Simulation summary

Mo₆IrAl in Pm3̄ was studied in OFR2 (remark: doubtful), where its density of states within about 0.2 eV of the Fermi level equals 1.047 states/eV per atom.
SnSi₆C in P3m1 was studied in HSE06, where its lowest optical phonon at the zone centre (negative if imaginary) equals 48.18 cm⁻¹.
Pt₃S₂SeOTe₂ in Cm was studied in PBEsol, where its mean distance from Se to its 3 nearest neighbours equals 2.543 Å and its mean distance from O to its 3 nearest neighbours equals 2.240 Å.
Within LDA, Mg₂Ge₂P₃Sb in C2 is found to have a computed band gap of 0.9 eV.
CaGaInS₄ in P4/nbm was studied in PBEsol, where its formation energy equals -1.0 eV/atom.
Within r2SCAN-L, Na₂AlGaS₄ in I4̄2m is found to have a volume of 20 Å³/atom.
In₃BiTe₄ in I4/mmm was studied in PBEsol, where its elastic constant C44 equals 8.59 GPa, its Poisson's ratio (Hill average) equals 0.367, its longitudinal speed of sound in a polycrystal equals 2.958 km/s, its transverse speed of sound in a polycrystal equals 1.357 km/s and its elastic Debye temperature equals 145.7 K.
Within HSE06, NbCu in Pmmn is found to have a density of states within about 0.2 eV of the Fermi level of 0.425 states/eV per atom and a mean Fermi velocity of 4.718 10⁵ m/s.
When NaCuSe (P4/nmm) at ambient pressure is measured, the volume is 19.11 Å³/atom (diffraction). Within r2SCAN+D3(BJ)-ATM, NaCuSe in Cmcm (at 4 GPa) is found to have a volume of 19 Å³/atom.
Within DD-r2SCANH, K4CdN2 in R-3m is found to have a computed smallest direct gap of 1.875 eV.
Au₃CoNi₂O₆ in C2/m was studied in GAM (remark: not the ground state), where its density of states within about 0.4 eV of the Fermi level equals 0.496 states/eV per atom, its spin polarisation near the Fermi level equals 51.99 % and its largest spin moment on one atom equals 0.933 μB.
Within B1WC, BiGaO₃ in Pcca (under biaxial strain of +1.5% in the (010) plane) is found to have a computed band gap of 3.0 eV.
Within PET-OMAD-S (machine-learned potential), CdPt2Si2 in C2/m (on the lattice of MgPt2Si2) is found to have a lowest optical phonon at the zone centre (negative if imaginary) of 64.31 cm⁻¹.
WMo₅ in C2/m was studied in HISS, where its computed band gap equals 0.0 eV.
In the lab, MgTiO3 (R-3) shows a highest zone-centre phonon of 714 cm⁻¹ (powder, 293 K, Raman spectroscopy). LiNbO3-type magnesium titanate in R3c was studied in r2SCAN (remark: without LO-TO splitting), where its highest zone-center phonon equals 797 cm-1.
Fe2BiSbO8 in Immm (+2.4% uniaxial strain along [100], other dimensions held) was studied in LDA, where its density of states within about 0.4 eV of the Fermi level equals 0.404 states/eV per atom and its largest spin moment on one atom equals 3.700 μB.